formula	space group	case	experiment	method	remark	result
TiVGe	Ima2, no. 46	-	-	DFT-HSE06	doubtful: it includes the strain energy of another functional's geometry	formation energy -0.4 eV per atom
Ba2Sr2AsSbCl2	P2/m, no. 10	-	-	MACE-MPA-0 (machine-learned potential)	-	formation energy -1.7 eV per atom
Ti3W2	R-3m, no. 166	-	-	DFT-PBEsol	-	frequency of the lowest Γ-point optical mode (negative values denote imaginary frequencies) 116.7 1/cm
L1₁-ordered PtCu	-	+1.5% biaxial strain in the (11-20) plane	-	HSE03	-	electronic DOS in a window of about ±0.2 eV centered on the Fermi energy 0.323 states/eV per atom; average electron speed at the Fermi level 10.04 10⁵ m/s; E(ε) − E(0) 7.043 meV atom⁻¹; mean in-plane stress σ∥ (positive = tensile) 5.380 GPa
TaGeP	P4/nmm, no. 129	-	-	DFT (LDA)	-	electronic DOS in a window of about ±0.2 eV centered on the Fermi energy 0.248 states/eV per atom
InB4PAs4	I-4	-	-	DFT-PBEsol	-	hole effective mass (harmonic mean over directions) 0.281 m_0; Voigt–Reuss–Hill shear modulus 91.37 GPa; Hill-averaged Young's modulus 217.8 GPa; second-order elastic constant C11 221.8 GPa; second-order elastic constant C12 58.29 GPa; second-order elastic constant C13 69.43 GPa
Sn3SbO4F3	R3, no. 146	-	-	DFT-r2SCAN	-	frequency of the lowest Γ-point optical mode (negative values denote imaginary frequencies) 57.66 1/cm; average high-frequency dielectric constant 4.052; orientationally averaged refractive index in the long-wavelength limit 2.013; double refraction (ne − no) 0.159
NaLa2AgTe4	P2/m, no. 10	-	-	MACE-MPA-0 (machine-learned potential)	-	formation energy -1.2 eV per atom
CaZr2TeO8	Cmmm	-1.5% biaxial strain in the (001) plane	-	DFT-r2SCAN	-	average volume per atom 13 A^3/atom
ZnPd5Al4	P4/mmm, no. 123	-	-	PET-OMat-S (machine-learned potential)	-	bulk modulus 145 GPa
TaNb2W2Mo	Cmmm, no. 65	-	-	DFT-r2SCAN	without LO-TO splitting	highest-frequency Γ mode without LO–TO splitting 235 1/cm
In3AsN2	Cmc2_1, no. 36	-	-	PBEsol+D3(BJ)	doubtful: it includes the strain energy of another functional's geometry	E_mix (ref. InN and InAs, both P63mc) 58.82 meV atom⁻¹
WTiSiC3	P3m1	-	-	DFT-PBEsol	-	frequency of the lowest Γ-point optical mode (negative values denote imaginary frequencies) 69.72 1/cm
ordered Mg0.25Zn0.75Se	Pm, no. 6	-	-	r2SCAN+D3(BJ)-ATM	-	computed direct gap Eg,dir 2.163 eV
V2C	R-3m	-	V2C (hexagonal L'3, P63/mmc): density = 5.62 g/cm³ (calculated from lattice constants, X-ray density)	DFT-r2SCAN	-	ρ 5.749 g/cc; average nearest-neighbor distance 2.004 Å; unit-cell parameter a 2.920 Å; lattice constant c 13.37 Å; mean distance d_avg of the 3 nearest atoms from the V site 2.004 Å
In4As3Bi	P-43m	-	-	GAM	-	computed Eg 0.0 eV
zinc-blende cadmium(II) sulfide	F-43m, no. 216	+1% uniaxial strain along [001]	unstrained CdS (F-43m): volume = 24.81 Å³/atom (diffraction)	vdW-DF-cx	-	average volume per atom 25 A^3/atom
ZrPtGe	P6_3mc, no. 186	-	-	DFT-r2SCAN	-	electronic DOS in a window of about ±0.2 eV centered on the Fermi energy 0.236 states/eV per atom; (ρλ)_avg over directions 54.02 10⁻¹⁶ Ω m²; resistivity–mean free path product in the basal plane 53.60 10⁻¹⁶ Ω m²; ρλ along the c-axis 54.88 10⁻¹⁶ Ω m²
Cu2NiSiO4	P2/m, no. 10	-0.8% uniaxial strain along [001]	-	DFT-HSE06	without LO-TO splitting	highest-frequency Γ mode without LO–TO splitting 813 1/cm
calcium metagermanate (CaGeO3)	Pm-3m, no. 221	on the lattice of CaSiO3	-	r2SCAN50	-	computed Eg 9.4 eV
Ag2ZnIn	I-4m2, no. 119	-	-	DFT-r2SCAN	-	unit-cell parameter a 4.163 Å; lattice constant c 8.217 Å; ρ 9.232 g/cc; average nearest-neighbor distance 2.925 Å
Zr2TiPt	P4/mmm, no. 123	on the lattice of Zr2TiNi	-	DFT-r2SCAN	-	frequency of the lowest Γ-point optical mode (negative values denote imaginary frequencies) 117.6 1/cm
TaPtS3Se	P3m1	-	-	HISS+SOC	-	computed Eg 0.0 eV
ordered Ti2Mg0.25Cd0.75	C2/m, no. 12	-	-	DFT-PBEsol	-	average distance between Mg and its 4 nearest neighbours 2.815 Å; average distance between Cd and its 4 nearest neighbours 2.815 Å